GGA-PBE predicts that the (11-20) surface of CuPt-ordered InGaP2 [R3m] (4.1 Å film) has a surface energy σ of 0.47 J/m².

BLYP predicts that CrB4 [Immm] has a density of states within about 0.2 eV of the Fermi energy of 0.104 states/eV per atom.

GGA-PBE gives a neutral V_O center (4-fold site) in rhombohedral InAl3O6 [#146] (40-site supercell) a mean outward relaxation of the nearest neighbours around the defect of -0.050 Å and a displacement d_max of the most displaced host atom of 0.538 Å.

PBE0 predicts that a Nb_Ta center (site 1 of 2) in monoclinic YLuTa2O8 [#5] (1 out of 4) has a calculated widest DOS gap near the Fermi level E_F of 6.091 eV and a calculated electronic gap between occupied and empty levels of 6.091 eV.

PET-OMat-S (machine-learned potential) gives monoclinic Ge6SiC3 [#8] a cell volume per atom of 15.7 Å³/atom.

r2SCAN meta-GGA predicts that triclinic SnGeSi8 [#1] (remark: doubtful) has a m_e* of 0.26 m₀.

GGA-PBEsol gives a Pb_Ga center in rhombohedral ScIn2GaO6 [#146] (1 out of 4) an energy of substitution of 3.31 eV.

revPBE gives a (111) slab of L12 Ni3Pt [#221] (6.3 Å thin film) a calculated E_g of 0.00 eV.

GGA-PBE predicts that hexagonal RbTiPBr2 [#187] has a density of states within about 0.2 eV of the Fermi energy of 0.271 states/eV per atom.

DFT-LDA gives orthorhombic Mo2ZrTiO8 [#21] a magnetization M of 0.27 μB/atom.

HSE03 gives triclinic TiMoS4 [#2] a calculated E_g of 0.00 eV.

DFT-LDA gives a S_Cl center in tetragonal Ca2H2ClBr [#99] (1 out of 4) a total magnetic moment per cell of 0.926 μB and a maximum local spin moment of 0.615 μB.

GGA-PBEsol predicts that monoclinic Mg3Zn5Te8 [#8] has a calculated E_g of 1.28 eV.

GGA-PBEsol predicts that the (001) surface of rutile MnF2 [P42/mnm] (6.6 Å film) (remark: not the ground state) has an average nearest-neighbor distance of 1.989 Å, a z_max − z_min of the slab's atomic positions of 4.892 Å and a minimum nearest-neighbour distance of 1.925 Å.

GGA-PBEsol gives In4ScAlAs6 [P3m1] a ρ_calc of 4.990 g/cm³, an average nearest-neighbor distance of 2.585 Å, a lattice parameter along the a axis of 4.244 Å, a lattice parameter c of 20.92 Å and a ⟨d_NN⟩ for As of 2.579 Å.

HSE06@PBE predicts that a (11-20) slab of trigonal Ga3P2As [#156] (5.8 Å thin film) has an ionisation energy of 5.67 eV.

In experiments on PbI2 (R-3m), the band gap is 2.98 eV (film, 1 layer, scanning tunnelling spectroscopy). HSE06@PBE predicts that a 2D sheet of orthorhombic lead iodide (PbI2) [#64] (1-layer-thick film) has a calculated E_g of 3.25 eV.

PET-MAD-S 1.6 (machine-learned potential) gives InAlPAs [P3m1] a ΔH_f of -0.48 eV atom⁻¹.

r²SCAN+D3(BJ) gives a Pb_Al center in α-lithium aluminate [#166] (in-plane biaxial strain of -0.75%, (0001) orientation (pseudocubic {111}), 1-in-7 substitution) (remark: doubtful: it includes the strain energy of another functional's geometry) an energy of substitution of 10.68 eV.

GGA-PBEsol gives the (110) surface of Co2Ag [I4/mmm] (9.4 Å film) a workfunction of 4.68 eV.

r2SCAN meta-GGA gives a (001) slab of C11b niobium disilicide (16.4 Å thin film) (remark: doubtful: it includes the strain energy of another functional's geometry) a surface energy σ of 1.76 J/m².

r²SCAN+D3(BJ) gives a 2D sheet of orthorhombic aluminum oxychloride (AlOCl) [#59] (2L) a cleavage energy of 0.25 J/m².

HSE06@PBE predicts that a 2D sheet of Si4H (F substitution at the outermost H sites) has a calculated direct gap E_g,dir of 2.227 eV.

GFN1-xTB (tight binding) predicts that a neutral S-on-W antisite (site 1 of 2) in a sheet of NbW2S6 (27-atom cell) has a density of states within about 0.4 eV of the Fermi energy of 0.499 states/eV per atom.